Tl2212 (Tl₂Ba₂CaCu₂O₈) (I4/mmm, no. 139) | HSE06 | TD 344 K [experimental value: Debye temperature 254 K (Tl-2212, polycrystal, calorimetric, low-temperature limit, low-temperature specific heat)]
disodium peroxide (Na₂O₂) (P6̄2m, no. 189) | r2SCAN | lattice constant a 6.156 Å | lattice parameter c 4.435 Å [experimental value: a = 6.22, c = 4.47 Å (hexagonal)]
CdCl2-type nickel dichloride (R3̄m, no. 166) | r2SCAN+rVV10 | ΔHf -1.13 eV atom⁻¹ [experimental value: formation enthalpy -305 kJ/mol (trigonal, 298 K)]
NaBrO3 (P213) | optB86b-vdW | elastic constant C33 62.2 GPa | elastic constant C44 16.8 GPa | elastic constant C66 16.8 GPa [experimental value: C44 15 GPa (cubic, single crystal, 298 K)]
A15 vanadium-gallium | OFR2 | cell volume per atom 13.3 Å3/atom
L12 ScPt3 (Pm-3m) | PET-OMATPES (a learned potential that was trained on r2SCAN), at its own relaxed structure and not DFT's | ΔHf -1.12 eV atom⁻¹ [experimental value: formation enthalpy -380 kJ/mol, or -0.98 eV/atom]
orthorhombic trichromium dicarbide | PET-OMATPES (a learned potential that was trained on r2SCAN), at its own relaxed structure and not DFT's | ΔHf -0.13 eV atom⁻¹ [experimental value: formation enthalpy -87.86 kJ/mol, or -0.1821 eV/atom (298 K)]
rock-salt CaSe (Fm-3m) | rev-vdW-DF2 (remark: without LO-TO splitting) | highest Γ-point phonon frequency 182 1/cm [experimental value: highest zone-centre phonon 168 cm⁻¹ (single crystal, infrared reflection)]
CdI2-type ferrous iodide | HSE06+D3 (remark: D3 may have made this false) | Fe spin moment 3.63 μ_B [experimental value: ordered moment 3.7 μB (for Fe)]
Ca3Al2Si3O12 (Ia-3d) | r2SCAN, Reuss's bound at 300 K | bulk modulus K 164 GPa [experimental value: bulk modulus 168 GPa (grossular garnet, adiabatic)]
lithium strontium aluminum fluoride (LiSAF) | r2SCANh | cell volume per atom 12.6 Å3/atom
chalcopyrite ZGP | HSE06+D3 | ΔHf -0.26 eV atom⁻¹ [experimental value: formation enthalpy -96.7 kJ/mol]
yttrium vanadate (YVO₄) (I4₁/amd, no. 141) | r2SCAN | lattice constant a 7.130 Å | lattice parameter c 6.286 Å [experimental value: a = 7.123, c = 6.292 Å (zircon type)]
NaYbS2 (R-3m) | AM05 | Yb spin moment 0.49 μ_B
alpha-beryllium sulphate | PBE0 | lattice constant a 4.567 Å | lattice parameter c 6.914 Å [experimental value: a = 4.49, c = 6.9 Å (diffraction)]
Al1 Ca2 O6 Ta1 (P2₁/c, no. 14) | BLYP (remark: of the electrons alone, at long wavelengths) | optical index n 2.06 | birefringence 0.0169